DFT results

formula & space group & case & method & remark & result & measured \\
\hline
AuBr & #70 & substitutional S impurity at the Br site, biaxial ε$_{∥}$ = +2% on (110), 25% S & r²SCAN & - & calculated largest eigenvalue gap in the neighborhood of the Fermi level 1.470 eV; calculated E$_{LUMO}$ − E$_{HOMO}$ 0.341 eV & - \\
BaSrTi$_{2}$O$_{6}$ & #8 & substitutional Sn impurity at the Ti site (site 1 of 2), 1 in every 6 substituted & GGA-PBEsol & - & calculated largest eigenvalue gap in the neighborhood of the Fermi level 2.168 eV; calculated E$_{LUMO}$ − E$_{HOMO}$ 2.168 eV & Ba0.5Sr0.5TiO3 (alloy, Pm-3m): optical gap = 3.05 eV (film, spin-coated at 5500 rpm on Si, annealed at 850 C, Tauc plot from reflectance) \\
InTe & - & substitutional Pb impurity at the In site in a sheet, 25% Pb-doped & GGA-PBE & - & calculated largest eigenvalue gap in the neighborhood of the Fermi level 0.526 eV; calculated E$_{LUMO}$ − E$_{HOMO}$ 0.000 eV & - \\
Li$_{2}$MnFeV$_{2}$O$_{8}$ & #12 & - & HSEsol & - & calculated largest eigenvalue gap in the neighborhood of the Fermi level 2.000 eV; calculated E$_{LUMO}$ − E$_{HOMO}$ 2.000 eV; largest atomic spin magnetic moment 4.045 Bohr magnetons & - \\
WMo$_{3}$Te$_{8}$ & #187 & substitutional Se impurity at the Te site (site 2 of 4), 1 in every 24 substituted & rVV10 & - & calculated largest eigenvalue gap in the neighborhood of the Fermi level 0.640 eV; calculated E$_{LUMO}$ − E$_{HOMO}$ 0.640 eV & - \\
γ-InSe & #160 & - & r2SCAN+rVV10 & - & calculated largest eigenvalue gap in the neighborhood of the Fermi level 0.797 eV; calculated E$_{LUMO}$ − E$_{HOMO}$ 0.797 eV & band gap = 1.32 eV (rhombohedral, indirect) \\
MgZn2O3 & P2/m & neutral H interstitial, 48-atom cell & GGA-PBEsol & - & calculated largest eigenvalue gap in the neighborhood of the Fermi level 1.111 eV; calculated E$_{LUMO}$ − E$_{HOMO}$ 0.000 eV & MgZn2O3 (alloy, P63mc): band gap = 3.99 eV (film, optical transmission) \\
Al$_{4}$P$_{3}$As & #160 & substitutional S impurity at the As site, 1 in every 4 substituted & mBJ & - & calculated largest eigenvalue gap in the neighborhood of the Fermi level 2.128 eV; calculated E$_{LUMO}$ − E$_{HOMO}$ 0.000 eV & - \\
AlB3N4 & Pm & - & HSE06@PBE & - & calculated largest eigenvalue gap in the neighborhood of the Fermi level 4.249 eV; calculated E$_{LUMO}$ − E$_{HOMO}$ 4.249 eV & - \\
SnSSe & #8 & - & r2SCAN+D3(BJ) & - & calculated largest eigenvalue gap in the neighborhood of the Fermi level 1.030 eV; calculated E$_{LUMO}$ − E$_{HOMO}$ 1.030 eV & SnSSe (alloy, P-3m1): band gap = 1.59 eV (nanostructure, diffuse reflectance) \\
cubic ZnS & - & - & SCAN & - & calculated largest eigenvalue gap in the neighborhood of the Fermi level 2.489 eV; calculated E$_{LUMO}$ − E$_{HOMO}$ 2.489 eV & band gap = 3.8 eV (cubic, single crystal) \\
wurtzite SiC & - & neutral C on the Si site, 48 atoms per supercell & GGA-PBEsol & - & calculated largest eigenvalue gap in the neighborhood of the Fermi level 2.160 eV; calculated E$_{LUMO}$ − E$_{HOMO}$ 2.160 eV & undoped SiC (2H, P63mc): band gap = 3.3 eV (indirect) \\
SnSiO$_{4}$ & #20 & neutral O vacancy defect (site 2 of 2), 24 atoms per supercell & WC & - & calculated largest eigenvalue gap in the neighborhood of the Fermi level 3.243 eV; calculated E$_{LUMO}$ − E$_{HOMO}$ 3.243 eV & - \\
SiGe & #160 & neutral Si vacancy defect (next to 1 Ge and 3 Si), in-plane biaxial strain of +2.4%, (0001) orientation (pseudocubic {111}), 32-atom simulation cell & r²SCAN & - & calculated largest eigenvalue gap in the neighborhood of the Fermi level 0.220 eV; calculated E$_{LUMO}$ − E$_{HOMO}$ 0.000 eV & Si0.5Ge0.5 (alloy, amorphous): optical gap = 1.43 eV (film, hydrogenated a-Si,Ge:H, about 50 at.% Ge, magnetron sputtered, Tauc plot) \\
HfZrS3Se & P3m1 & - & HSEsol & - & calculated largest eigenvalue gap in the neighborhood of the Fermi level 1.067 eV; calculated E$_{LUMO}$ − E$_{HOMO}$ 1.067 eV & - \\
Ge$_{9}$Si & #8 & - & r²SCAN & - & calculated largest eigenvalue gap in the neighborhood of the Fermi level 0.646 eV; calculated E$_{LUMO}$ − E$_{HOMO}$ 0.646 eV & - \\
GeSi$_{3}$O$_{8}$ & #5 & substitutional Sn impurity at the Si site (site 2 of 2), 1 in every 6 substituted & GLLB-SC & - & calculated largest eigenvalue gap in the neighborhood of the Fermi level 7.144 eV; calculated E$_{LUMO}$ − E$_{HOMO}$ 7.144 eV & - \\
CaCl$_{2}$ & #225 & - & r²SCAN & - & calculated largest eigenvalue gap in the neighborhood of the Fermi level 5.392 eV; calculated E$_{LUMO}$ − E$_{HOMO}$ 5.392 eV & CaCl2 (Pnnm): band gap = 10.5 eV (single crystal, XPS and quantum yield) \\
KInTe$_{2}$ & #140 & - & PBE0@PBE & - & calculated largest eigenvalue gap in the neighborhood of the Fermi level 2.503 eV; calculated E$_{LUMO}$ − E$_{HOMO}$ 2.503 eV & - \\
Si$_{2}$GeSn & #115 & neutral Si on the Sn site, 32 atoms per supercell & AM05 & - & calculated largest eigenvalue gap in the neighborhood of the Fermi level 0.252 eV; calculated E$_{LUMO}$ − E$_{HOMO}$ 0.252 eV & - \\
rutile SnO$_{2}$ & - & neutral Li at an interstitial site, 24 atoms per supercell & DFT-LDA & - & calculated largest eigenvalue gap in the neighborhood of the Fermi level 0.692 eV; calculated E$_{LUMO}$ − E$_{HOMO}$ 0.000 eV & undoped SnO2 (rutile, P42/mnm): band gap = 3.8 eV (powder, UV-vis-NIR diffuse reflectance) \\
rhombohedral perovskite BiAlO$_{3}$ & - & substitutional Hg impurity at the Al site, 1 in every 8 substituted & r2SCAN+rVV10 & - & calculated largest eigenvalue gap in the neighborhood of the Fermi level 2.354 eV; calculated E$_{LUMO}$ − E$_{HOMO}$ 0.404 eV & - \\
pyrite-type ZnSe$_{2}$ & #205 & - & BLYP & - & calculated largest eigenvalue gap in the neighborhood of the Fermi level 0.803 eV; calculated E$_{LUMO}$ − E$_{HOMO}$ 0.803 eV & - \\
TiSiC$_{2}$ & #186 & substitutional N impurity at the C site (next to 1 Si and 3 Ti), 1 in every 16 substituted & GGA-PBE & - & calculated largest eigenvalue gap in the neighborhood of the Fermi level 0.900 eV; calculated E$_{LUMO}$ − E$_{HOMO}$ 0.000 eV & - \\
beta-Si3N4 & P63/m & C substituting for N (site 1 of 2), 12.5% C & GGA-PBE & - & calculated largest eigenvalue gap in the neighborhood of the Fermi level 2.490 eV; calculated E$_{LUMO}$ − E$_{HOMO}$ 0.000 eV & undoped Si3N4 (amorphous): band gap = 5.0 eV (approximate value) \\
MgZn3S2Se2 & P3m1 & neutral S vacancy (next to 3 Mg and 1 Zn), 32-atom cell & HSE06@PBE & - & calculated largest eigenvalue gap in the neighborhood of the Fermi level 2.261 eV; calculated E$_{LUMO}$ − E$_{HOMO}$ 2.261 eV & - \\
WMoS$_{2}$Se$_{2}$ & #187 & - & GFN1-xTB (tight binding) & doubtful: it relaxed to a cell whose proportions differ from the given one's by over 8% & calculated largest eigenvalue gap in the neighborhood of the Fermi level 0.519 eV; calculated E$_{LUMO}$ − E$_{HOMO}$ 0.519 eV & WMoS2Se2 (alloy, P63/mmc): optical gap = 1.74 eV (nanostructure, UV-Vis absorbance) \\
Sc$_{2}$S$_{3}$ & #12 & substitutional Br impurity at the S site (site 1 of 2), 1 in every 18 substituted & GGA-PBEsol & - & calculated largest eigenvalue gap in the neighborhood of the Fermi level 0.874 eV; calculated E$_{LUMO}$ − E$_{HOMO}$ 0.000 eV & undoped Sc2S3 (Fddd): band gap = 2.78 eV \\
TlInS$_{2}$-II & - & neutral Cu at an interstitial site, 28 atoms per supercell & GGA-PBE & - & calculated largest eigenvalue gap in the neighborhood of the Fermi level 0.315 eV; calculated E$_{LUMO}$ − E$_{HOMO}$ 0.000 eV & undoped TlInS2 (monoclinic layered, C2/c): band gap = 2.23 eV (300 K, optical measurements) \\
GeSiO$_{4}$ & #65 & neutral Ge on the Si site, 24-atom supercell at -1.5% (001) epitaxial strain, {001} in tetragonal indexing & PBE0@PBE & - & calculated largest eigenvalue gap in the neighborhood of the Fermi level 5.844 eV; calculated E$_{LUMO}$ − E$_{HOMO}$ 5.844 eV & - \\
K$_{2}$MnV$_{2}$O$_{7}$ & #113 & - & GGA-PBEsol & - & calculated largest eigenvalue gap in the neighborhood of the Fermi level 0.962 eV; calculated E$_{LUMO}$ − E$_{HOMO}$ 0.962 eV & - \\
Ge3Si5 & R3m & - & PBE0 & - & calculated largest eigenvalue gap in the neighborhood of the Fermi level 1.799 eV; calculated E$_{LUMO}$ − E$_{HOMO}$ 1.799 eV & - \\